DFT results

Formula; Space group; Case; Method; Remark; Result; experimental value
AlB2-type hafnium diboride; P6/mmm; scandium-on-hafnium substitution (Sc(Hf)), site fraction 1/8; LAK; doubtful: it includes the strain energy of another functional's geometry; substitution energy 0.19 eV; -
Fe4SeS3; -; sheet; WC; doubtful; E_vac − E_F 4.60 eV; -
layered hexagonal aluminum nitride; -; (10-10)-oriented surface, d_slab = 14.3 Å; GGA-PBE; -; computed direct band gap 1.756 eV; AlN (F-43m): smallest direct gap = 5.93 eV (film, spectroscopic ellipsometry)
ordered CuIn0.5Al1.5; Fmm2; -; rVV10; -; computed band gap E_g 0.00 eV; -
Na4PBr; R-3m; sulfur-on-bromine substitution (S(Br)), site fraction 1/4; GGA-PBEsol; -; "cell length a 4.818 Å; c-axis lattice parameter 24.07 Å; average distance from the dopant site to its 8 nearest neighbors 2.929 Å; volumetric strain based on volume per atom -4.795 %"; -
silicon dioxide; -; (001) slab, thickness ≈ 9 Å, S substituted for the outermost O; HSEsol; -; ionization potential (IP) 7.92 eV; -
Fe2PCl; -; two-dimensional (2D) nanosheet; WC; -; "near-Fermi-level density of states (DOS, window half-width ≈ 0.4 eV) 0.725 states/eV per atom; spin polarisation of the electronic states near the Fermi level -12.67 %"; -
pyrite-type CdSe2; Pa-3; -; PBE0@PBE; -; computed direct band gap 2.297 eV; -